DFT-r2SCAN predicts that potassium tetratitanate (K2Ti4O9) in #12 (under uniaxial strain of -2.4% in the [010] direction) has an average volume per atom of 13 Å^3/atom. Hartree-Fock gives Ga3Al3P4N2 in #156 an average volume per atom of 17 Å^3/atom. MACE-MPA-0 (machine-learned potential) gives Ti3AuIn2 in P4/mmm an average volume per atom of 18 Å^3/atom. DFT-r2SCAN predicts that Rh2Pd3 in R-3m (-0.8% uniaxial strain along [1-100]) has an average volume per atom of 14 Å^3/atom. DFT-PBEsol predicts that Zr2Hf2Ge3 in #12 has an average volume per atom of 21 Å^3/atom. HISS gives tantalum arsenide (TaAs) in #109 (under uniaxial strain of -1% in the [100] direction) an average volume per atom of 17 Å^3/atom. DFT-PBEsol gives wadsleyite (Mg2SiO4) in Imma an average volume per atom of 10 Å^3/atom. When Mg2SiO4 (Imma) is measured, the volume is 9.62 Å³/atom (diffraction). DFT-PBEsol gives Mg3WN4 in #12 an average volume per atom of 12 Å^3/atom.